DFT results

crystal, space group, case, method, bulk modulus [GPa], expt.
RuRhAl2, Fm-3m, -, DFT-PBE, 202, -
AgCuAl3, "P3m1, no. 156", -, PET-OMat-S (machine-learned potential), 89, -
InAlN2, "P3m1, no. 156", -, DFT-r2SCAN, 168, -
WMo3, P2/m, -, PET-MAD-S 1.6 (machine-learned potential), 189, -
Ga3P2As, "P3m1, no. 156", -, DFT-PBEsol, 80, -
Au3Zn, Pm-3m, -, DFT-PBE, 133, -
SnSi7, "P-43m, no. 215", -, DFT (LDA), 88, -
δ-HfN, -, -, DFT-PBEsol, 294, bulk modulus = 260 GPa
Zn3HgTe4, "P63mc, no. 186", -, MACE-MPA-0 (machine-learned potential), 43, -
wurtzite GaN, P63mc, -, revPBE+D3(BJ), 181, "bulk modulus = 210 GPa (hexagonal, Voigt average of measured single-crystal stiffnesses)"
MnFe2Ni2, "P4/mmm, no. 123", -, MEAM (force field), 168, -
CsCl-type IrAl, -, -, DFT (LDA), 260, -
TiSiC2, "R3m, no. 160", -, SevenNet-l3i5 (machine-learned potential), 159, -
PbGeSi4N8, "F-43m, no. 216", -, PET-MAD-S 1.6+D3(BJ) (machine-learned potential), 252, -
Cd7Sn, "P4/mmm, no. 123", -, DFT (LDA), 77, -
Ag3CuSn4, "P-3m1, no. 164", -, DFT-PBE, 64, -
WFe2Al, Fm-3m, on the lattice of NbFe2Al, DFT-PBE, 213, -
Mg2ZrTiO6, P4/mmm, -, MACE-MPA-0 (machine-learned potential), 178, -
Cd4SeTe3, "P4/mmm, no. 123", -, DFT-PBE, 49, -
TaNb5As3P3, "Cm, no. 8", -, PET-OMat-S (machine-learned potential), 176, -
In3GaTe4, "Pm, no. 6", -, PBE+D3(BJ), 25, -
AlSc2N3, P-3m1, -, DFT-PBE, 211, -
MnZn5O6, "P3m1, no. 156", -, PET-OMat-S (machine-learned potential), 123, -
CdHgTe2, "P4/mmm, no. 123", -, DFT-PBEsol, 58, -